Computed values

ZnTe [F-43m], +1.5% biaxial strain in the (001) plane by GW (G0W0 from PBE) → calculated smallest direct gap 2.123 eV; vs observed: unstrained ZnTe (F-43m): band gap 2.39 eV (2 K)
SrAlGeH [P3m1], -1% biaxial strain in the (0001) plane by HSE06@PBE → calculated smallest direct gap 1.868 eV
MgHgS2 [P-4m2, No. 115], under uniaxial strain of -3% in the [001] direction, other dimensions fixed by PBE0 → calculated smallest direct gap 2.948 eV
B2AsSb [P-4m2, No. 115], -0.75% isotropic strain within the (001) plane by PBE0 → calculated smallest direct gap 2.226 eV
InAlP2 [P3m1, No. 156] by PBE0@PBE → calculated smallest direct gap 3.060 eV; vs observed: Al0.5In0.5P (alloy, F-43m): smallest direct gap 2.61 eV (film, 6e+17 carriers per cm³, p-type cladding layer in laser structure, photoreflectance)
SiGe [P-6m2, No. 187] by HSE06 → calculated smallest direct gap 1.138 eV
GaBPSb [P3m1] by RPBE → calculated smallest direct gap 0.751 eV
RbInTe2 [I4/mcm, No. 140] by PBE0@PBE → calculated smallest direct gap 2.808 eV
zinc-blende AlAs [F-43m], +0.5% uniaxial strain along [001] by GW (G0W0 from PBE) → calculated smallest direct gap 2.935 eV; vs observed: unstrained AlAs (F-43m): smallest direct gap 3.13 eV (Γ point)
zinc-blende BP [F-43m], +0.75% uniaxial strain along [111] by HSE06@PBE → calculated smallest direct gap 4.193 eV; vs observed: BP (F-43m): smallest direct gap 4.25 eV (film, photo- and electroreflectance)
In2AlAs3 [P3m1], on the lattice of In2AlSb3 by PBE0 (remark: doubtful: the run may have ended in a false, metastable or unconverged electronic or spin state) → calculated smallest direct gap 0.551 eV
zinc-blende ZnSe [F-43m] by GW (G0W0 from PBE) → calculated smallest direct gap 2.365 eV; vs observed: band gap 2.67 eV (zincblende)